| compound | symmetry | case | method | remark | calculated bandgap energy [eV] | observed |
|---|---|---|---|---|---|---|
| WTiO4 | Cmmm | +1% biaxial strain in the (010) plane | revPBE | - | 0.00 | - |
| orthorhombic Hf$_2$CGe | Imm2 | - | r2SCAN meta-GGA | - | 0.00 | - |
| wurtzite boron nitride | - | +3% axial strain in the [0001] direction | GW (G₀W₀@PBE) | - | 6.66 | unstrained BN (hexagonal, P63/mmc): band gap 6.4 eV (approximate) |
| LiVO2 | R3m | - | DFT (PBE) | doubtful | 0.00 | - |
| 2H-aluminum nitride | - | - | PBE+D3(BJ)-ATM | - | 4.19 | band gap 6.0 eV (direct) |
| trigonal ordered Mo$_{0.5}$W$_{0.5}$Se$_2$ | P-3m1 | - | rSCAN | - | 0.97 | Mo0.5W0.5Se2 (monolayer, P63/mmc): optical gap 1.57 eV (monolayer, 300 K, photoluminescence) |
| monoclinic ScInGa$_2$O$_6$ | Cm | - | HSE06 hybrid DFT | - | 3.55 | - |
| trigonal Cu$_2$ZrSb$_2$ | P-3m1 | - | revPBE | - | 0.00 | - |
| BaPbSn2O6 | Pmm2 | at 16 GPa | HSE06@PBE | - | 3.53 | - |
| YScAlN3 | P3m1 | +1.6% uniaxial strain along [1-100], other dimensions held | DFT (PBE) | - | 0.40 | - |
| rhombohedral Sb$_2$Se$_2$Te | R3m | biaxially strained by -2% in the (0001) plane | r2SCAN+rVV10 | - | 0.30 | - |
| rhombohedral ordered In$_{1.5}$Ga$_{0.5}$O$_3$ | R3 | biaxially strained by +2.4% in the (0001) plane | HSEsol | - | 2.27 | - |
| rhombohedral ScInY$_2$O$_6$ | R3 | - | r2SCAN0 | - | 6.65 | - |
| MgLa6Zn | P4/mmm | - | DFT (PBE) | - | 0.00 | - |
| orthorhombic ScPb$_2$TaO$_6$ | Amm2 | biaxially strained by +3.6% in the (010) plane | rev-vdW-DF2 | - | 2.95 | - |
| monoclinic SnPtTe$_4$ | C2/m | - | DFT-LDA | - | 0.00 | - |